L12 Pd3Sn by hybrid DFT (HSE06) → volume 16.0 Å³/atom; vs experiment: volume = 15.61 Å³/atom (diffraction)
Co2SbAsS2 (space group No. 4), +2% [001] uniaxial strain by DFT (PBEsol) → volume 15.1 Å³/atom